compound  symmetry  functional  volume [Å³/atom]  experiment
SiC₃  P4̄m2  r²SCAN  8.0  -
Bi₄AsSe₄Br  C2/m  PET-OMat-S+D3(BJ) (machine-learned potential)  28.7  -
ZrNbCN  R3m  MACE-MPA-0 (machine-learned potential)  11.8  -
hafnium titanium oxide HfTi₃O₈  P3m1  MACE-MPA-0 (machine-learned potential)  26.3  -
L1₀-ordered AgAu  -  PW91  18.1  -
In₆PN₅  P31m  r²SCAN  17.0  -
gallium nitride GaN  -  GGA-PBEsol  11.4  volume = 11.52 Å³/atom (diffraction)
bismuth telluride Bi₂Te₃  R3̄m  PBE+D3(BJ)  33.6  volume = 33.95 Å³/atom (diffraction)
Ti3V2Si3  P63/mcm  r²SCAN  14.3  -
RbH2PO4  P21/m  r2SCAN+D4  12.8  volume = 13.58 Å³/atom (diffraction)
hcp Li  -  PW91  20.4  volume = 21.34 Å³/atom (78 K, diffraction)
MnP-type PdGe  Pnma  SevenNet-l3i5 (machine-learned potential)  16.7  volume = 15.75 Å³/atom (diffraction)
AgAlSSe  Cc  PET-OMAD-S+D3(BJ) (machine-learned potential)  21.5  -
In6P2SbAs3  Pm  GGA-PBEsol  28.2  -
Hf₂SnSiO₈  I4̄m2  GGA-PBE  12.2  -
NaLiBa5CaN2  Amm2  PET-OMAD-S (machine-learned potential)  38.0  -
MnPtSb  F-43m  PET-OMat-S (machine-learned potential)  20.1  volume = 19.86 Å³/atom (diffraction)
Ti-Nb-Al compound Ti₂NbAl₈  Cm  PET-OMat-S (machine-learned potential)  16.1  -
cubic BAs  -  AM05  13.6  volume = 13.63 Å³/atom (diffraction)
Pb₃SnGe₂P₆  P31m  LDA  27.0  -
L12 LaPd₃  -  optB88-vdW  19.2  volume = 18.89 Å³/atom (diffraction)
rock-salt ScN  -  PET-MAD-S 1.6 (machine-learned potential)  11.2  volume = 11.39 Å³/atom (diffraction)
SnSi₂GeO₈  Pm  SevenNet-0 (machine-learned potential)  9.5  -
scandium aluminum nitride Sc₅AlN₆  P31m  GGA-PBE  13.0  -